compound & symmetry & theory & result & measured \\
\hline
beta-silver aluminum oxide & - & r2SCAN & V/N 12.7 Å3/atom & volume = 12.73 Å³/atom (diffraction) \\
trigonal Hg6SSeTe4 & P3m1, #156 & SCAN & ΔH$_f$ -0.14 eV per atom & - \\